Task: estimate the r2SCAN meta-GGA result for Cu₂Ir₂RuAgNb₂ [Pmmm] (superlattice with 2/2 periodicity).
Answer: theoretical density 12.83 g/cc, ⟨d_NN⟩ 2.651 Å, length of lattice vector a 3.662 Å, lattice constant b 4.089 Å, lattice parameter c 15.67 Å and average distance from Ru to its 12 nearest neighbors 2.755 Å

Q: What does r2SCAN meta-GGA give for GdIr3C [Pm-3m]?
A: The net magnetization is 1.40 μB per atom.

Task: estimate the HSE06 hybrid DFT result for GaAlCuAgSe₂Te₂ [C2] (superlattice with 1/1 periodicity).
Answer: enthalpy of formation -0.56 eV atom⁻¹

Q: What does LAK give for ZrHfSe₂Te₂ [P3̄m1] (superlattice with 2/2 periodicity) (remark: doubtful: it includes the strain energy of another functional's geometry)?
A: The enthalpy of formation is -1.17 eV atom⁻¹.

Task: estimate the r2SCAN meta-GGA result for CdRu₂Y₃ [P4/mmm].
Answer: volume 21.7 Å³ per atom

Task: estimate the HSE06 hybrid DFT result for ZnMnSr₂O₂Se₂ [P3m1] (remark: doubtful: the result may have an error that comes from the set-up or the analysis).
Answer: photon energy at which the absorption coefficient reaches 10 μm⁻¹ 4.439 eV

Q: What does MACE-MPA-0 (machine-learned potential) give for GaInV₄C₂ [P6̄m2] (superlattice with 1/1 periodicity)?
A: The G_VRH is 86.12 GPa, the E_Hill is 221.2 GPa, the highest Γ-point phonon frequency of the simulation cell is 547.0 cm^-1, the Poisson's ratio (Hill) is 0.284, the polycrystalline longitudinal sound velocity is 6.501 km/s and the polycrystalline transverse sound velocity is 3.570 km/s.

Task: estimate the TM result for Ti5Cr [P-62m].
Answer: net magnetization 0.37 μB per atom

Q: What does DFT (PBEsol) give for PdPtHf₆ [Pm3̄]?
A: The calculated bandgap is 0.00 eV.

Task: estimate the r2SCAN-L result for AlNiCuB₂ [Cmmm] (superlattice with 1/1 periodicity) (remark: doubtful: it includes the strain energy of another functional's geometry).
Answer: enthalpy of formation 0.03 eV atom⁻¹

Task: estimate the HSE06 hybrid DFT result for Sr2MnZnO2SeS [P3m1] (1 + 1 superlattice) (remark: doubtful: the result may have an error that comes from the set-up or the analysis).
Answer: photon energy at which the absorption coefficient reaches 10 μm⁻¹ 4.419 eV

Task: estimate the PET-OMAD-S (machine-learned potential) result for ZnMgC₂N₄ [R3̄m] (superlattice with 1/1 periodicity).
Answer: enthalpy of formation -0.38 eV atom⁻¹

Task: estimate the RS-DDH result for SnZrO₄ [P4̄m2] (superlattice with 1/1 periodicity).
Answer: calculated bandgap 3.66 eV

Q: What does r2SCAN meta-GGA give for GaAlAu₂Ba [P2₁/m] (superlattice with 2/2 periodicity) (remark: doubtful: differences from other cells or methods may come from unequal k-meshes, smearings or other settings)?
A: The DOS near E_F (about ±0.4 eV) is 0.495 states/eV per atom.

Q: What does r2SCAN meta-GGA give for AuRhTa [I4mm]?
A: The enthalpy of formation is -0.39 eV atom⁻¹.

Q: What does r2SCAN meta-GGA give for Al₃CuPtRu [Cmmm] (superlattice with 2/2 periodicity)?
A: The average distance from Pt to its 14 nearest neighbors is 2.810 Å.

Task: estimate the DFT (PBEsol) result for PdCuHf₂ [P2₁/m] (superlattice with 4/4 periodicity).
Answer: DOS near E_F (about ±0.4 eV) 0.618 states/eV per atom

Task: estimate the r2SCAN meta-GGA result for Mg4CoCu3 [P4/mmm].
Answer: enthalpy of formation 0.01 eV atom⁻¹

Task: estimate the r2SCAN+D3(BJ) result for CdI2-type hafnium(IV) telluride.
Answer: C33 33.17 GPa, C44 13.01 GPa and Poisson's ratio (Hill) 0.192

Q: What does PBEsol+SOC give for Gd₂B₃C₂ [Cmmm]?
A: The DOS near E_F (about ±0.4 eV) is 0.316 states/eV per atom, the max. atomic spin moment m_s is 6.760 μB and the largest single-atom μ_orb (magnitude) is 0.020 μB.

Q: What does DFT (PBEsol) give for Ti₂ZrHfN₄ [P2/m]?
A: The DOS near E_F (about ±0.4 eV) is 0.382 states/eV per atom.

Q: What does HSE06 hybrid DFT give for SrHg₄As₂ [R3̄m]?
A: The calculated bandgap is 0.00 eV.

Task: estimate the PBEsol+DMFT result for CoFe₃Mo [Cm].
Answer: highest long-lived on-site d-electron moment in the paramagnetic (PM) phase 1.678 μB and instantaneous d-shell moment (maximum over sites) 2.279 μB

Task: estimate the r2SCAN meta-GGA result for Zr2ZnN [Cmcm].
Answer: DOS near E_F (about ±0.4 eV) 0.420 states/eV per atom

Task: estimate the SevenNet-0 (machine-learned potential) result for IrRuFe₆ [P3̄m1] (superlattice with 2/2 periodicity).
Answer: bulk modulus B 146 GPa

Q: What does PBEsol+DMFT give for MgHfNbC [P2/m] (1 + 1 superlattice)?
A: The highest long-lived on-site d-electron moment in the paramagnetic (PM) phase is 0.097 μB, the instantaneous d-shell moment (maximum over sites) is 1.719 μB and the quasiparticle mass enhancement 1/Z is 1.054.

Task: estimate the DFT (PBEsol) result for RbCuC2 [P42/mmc].
Answer: enthalpy of formation 0.38 eV atom⁻¹

Task: estimate the OFR2 result for BiSmO₂Br₂ [P4mm] (superlattice with 1/1 periodicity).
Answer: electron spin polarization in an energy window around E_F 97.77 % and max. atomic spin moment m_s 4.841 μB

Q: What does vdW-DF-C09 give for ZnBaSbF [P4/nmm]?
A: The volume is 22.9 Å³ per atom.
Experiment gives it a volume of 24.08 Å³/atom (293 K, diffraction).

Task: estimate the HSE06 hybrid DFT result for FeCoYSi₂ [I4̄m2].
Answer: calculated bandgap 0.00 eV

Q: What does SevenNet-0 (machine-learned potential) give for Zr₂SrBaAs₄ [P3̄m1] (superlattice with 2/2 periodicity)?
A: The volume is 26.4 Å³ per atom.

Q: What does PET-OMat-S (machine-learned potential) give for PdCo₂Zr₂ [Immm]?
A: The enthalpy of formation is -0.42 eV atom⁻¹.